With r2SCAN, we obtain for GeMn2Rh3 (P-3m1) (9 GPa) a magnetic moment per atom of 1.5 μB/atom.
Calculations on AsMnSrZn (P4/nmm) (at the lattice parameters of SrMnZnP) with HSE06 yield a calculated energy gap of 0.0 eV.
With PET-MAD-S 1.6 (machine-learned potential), we obtain for Cd4PbSe5 (Imm2) (remark: without LO-TO splitting) an ω_max(Γ) of 184 cm-1.
Calculations on CCoLa2Li (P4/mmm) with PBEsol yield a lowest ω_opt(Γ) (< 0 if imaginary) of 23.10 cm-1.
With HSE06, we obtain for Nb8Pt (Fmmm) a near-Fermi-level density of states (DOS, window half-width ≈ 0.2 eV) of 0.608 states/eV per atom.
Calculations on CoNi3 (Pmmn) with PBEsol+DMFT yield a highest long-lived on-site d-electron moment in the paramagnetic (PM) phase of 1.214 μB, a max. instantaneous d moment of 1.729 μB and a quasiparticle mass renormalization of 2.487.
Calculations on ordered Cd0.25Zn0.75O (P-4m2) (-2.25% (001) biaxial strain) with rSCAN yield a calculated energy gap of 0.6 eV. When Cd0.25Zn0.75O (alloy, P63mc) is measured, the band gap is 2.46 eV (film, near-band-edge luminescence).
With SCAN, we obtain for MgAg2C2O6 (P-3) (remark: doubtful: it includes the strain energy of another functional's geometry) a formation energy per atom of -1.4 eV per atom.